Calculated properties

rhombohedral InTeS₂ (No. 166) / SevenNet-l3i5 (machine-learned potential) / volume per atom 26.4 Å³ per atom
Fe5MnCoNi5 (Cm) / PET-OMat-S (machine-learned potential) / volume per atom 11.2 Å³ per atom
NaCl-type LuS / vdW-DF-cx / volume per atom 19.0 Å³ per atom; vs expt.: volume = 19.21 Å³/atom (diffraction)
tetragonal ordered Sn₀.₅Ge₀.₅S₂ (No. 82) / PET-MAD-S 1.6+D3(BJ) (machine-learned potential) / volume per atom 25.2 Å³ per atom
monoclinic Zr₄RuPt₃Ge₄ (zirconium ruthenium platinum germanide) (No. 6) / r²SCAN / volume per atom 17.0 Å³ per atom
tetragonal CaSnSe₂ (calcium tin selenide) (No. 123) / WC / volume per atom 26.0 Å³ per atom
orthorhombic Co-Ir compound Co₅Ir₇ (No. 65) / HSE06 (remark: doubtful: the cell isn't fully relaxed) / volume per atom 13.5 Å³ per atom
orthorhombic In₃P₂As (No. 25) / GFN1-xTB (tight binding) / volume per atom 27.0 Å³ per atom
Ag3AuAl4S2Te6 (P1) / PET-OMAD-S+D3(BJ) (machine-learned potential) / volume per atom 25.7 Å³ per atom
Zn4HgSeTe4 (Cm) / PBEsol / volume per atom 27.9 Å³ per atom
monoclinic Ga₃BNP₃ (No. 8) / MACE-MPA-0 (machine-learned potential) / volume per atom 15.9 Å³ per atom
Pb2SnSeTe2 (P3m1) / PBEsol / volume per atom 30.9 Å³ per atom
orthorhombic TiMoSi (titanium molybdenum silicide) (No. 62) / PBEsol / volume per atom 14.9 Å³ per atom
monoclinic PbCdSn₂Se₃S (No. 8) / PET-MAD-S 1.6 (machine-learned potential) / volume per atom 26.5 Å³ per atom
monoclinic BaYLiSe₃ (barium yttrium lithium selenide) (No. 11) / PET-OMAD-S (machine-learned potential) / volume per atom 26.9 Å³ per atom
tetragonal Ti-Ir-Au compound Ti₄IrAu (No. 123) / PET-MAD-S 1.6 (machine-learned potential) / volume per atom 16.3 Å³ per atom
tetragonal CaRh₂GeP (No. 107) / r²SCAN / volume per atom 16.7 Å³ per atom
monoclinic ordered Sr₂Si₀.₅Ge₀.₅O₄ (No. 7) / SevenNet-0+D3(BJ) (machine-learned potential) / volume per atom 14.6 Å³ per atom
tetragonal Hf-Co-Zn compound Hf₅CoZn₄ (No. 123) / r²SCAN / volume per atom 17.2 Å³ per atom
CsLiCd3O4 (Cm) / PBEsol / volume per atom 15.7 Å³ per atom
tetragonal Cs₂PbCl₂I₂ (No. 139) / optB88-vdW / volume per atom 42.3 Å³ per atom
rhombohedral Cs₄RbCuSb₂ (cesium rubidium copper antimonide) (No. 166) / optB88-vdW / volume per atom 42.3 Å³ per atom
orthorhombic La₂Zr₂BiSb (lanthanum zirconium bismuth antimonide) (No. 42) / vdW-DF-cx / volume per atom 28.1 Å³ per atom
triclinic ordered InAl₀.₅Ga₀.₅Se₃ (No. 1) / PET-OMat-S (machine-learned potential) / volume per atom 28.6 Å³ per atom